According to PBEsol+D3, 4H-CSi (biaxial ε$_{∥}$ = -1.5%, (0001) plane) has a volume of 10 Å³ per atom. Experiment gives unstrained CSi (R3m) a volume of 10.35 Å³/atom (diffraction). At the AM05 level, orthorhombic Cd$_{2}$PbS$_{3}$ (space group Cmmm) shows a formation energy of -0.3 eV per atom. At the PET-OMat-S (machine-learned potential) level, orthorhombic AgAlCuPt (space group Pmmm) shows a volume of 15 Å³ per atom. According to PBE+D3(BJ), orthorhombic AsB$_{3}$GaN$_{3}$ (space group Pmm2) has a density of states within about 0.2 eV of the Fermi level of 0.165 states/eV per atom. According to GFN1-xTB (tight binding), monoclinic CoNi$_{3}$Si$_{8}$ (space group C2/m) (+1.5% uniaxial strain parallel to [010]) has a volume of 15 Å³ per atom. At the PBEsol level, hexagonal CrHf$_{2}$N$_{6}$Ti$_{3}$ (space group P$\bar{6}$) shows a computed band gap of 0.0 eV. At the PBE+SOC level, an ultrathin sheet of Se$_{2}$W shows an electron affinity of 3.5 eV. At the LDA level, monoclinic Mo$_{4}$SSe$_{6}$Te (space group Pm) (+1.5% uniaxial strain parallel to [010]) shows a volume of 20 Å³ per atom. At the LDA level, MgCd3Zn3Se7 (space group R3m) (+1.5% biaxial strain in the (0001) plane) shows a volume of 25 Å³ per atom. At the PBEsol level, rhombohedral Mo$_{3}$W$_{2}$ (space group R$\bar{3}$m) (external pressure of 10 GPa) shows a lattice constant a of 2.929 Å, a lattice constant c of 30.91 Å, a density of 14.22 g/cm³, a mean distance to the nearest neighbour of 2.660 Å, a shortest distance from W to its first shell of neighbours of 2.671 Å and a longest distance from W to its first shell of neighbours of 2.929 Å. At the PBE level, monoclinic BiPbZn$_{2}$ (space group Pm) shows a formation energy of 0.1 eV per atom. At the PBE level, Ag4In2SnSb (space group Pmm2) shows a formation energy of 0.1 eV per atom. According to HSEsol, an ultrathin sheet of O$_{2}$Sn has a computed smallest direct gap of 5.052 eV. At the r2SCAN+rVV10 level, monoclinic Al$_{2}$GaGdO$_{6}$ (space group Cm) (remark: doubtful: it includes the strain energy of another functional's geometry) shows a formation energy of -3.1 eV per atom. According to vdW-DF-cx, rhombohedral CaO$_{8}$Sr$_{3}$ (space group R$\bar{3}$) has a computed smallest direct gap of 3.160 eV. At the AM05 level, hcp Co (space group P6$_{3}$/mmc) (external pressure of 20 GPa) shows a density of states within about 0.2 eV of the Fermi level of 0.849 states/eV per atom, a spin polarisation near the Fermi level of -47.52 % and a largest spin moment on one atom of 1.491 μB. Measurements on Co (P63/mmc) at ambient pressure find an ordered moment of 1.71 μB (powder, for Co).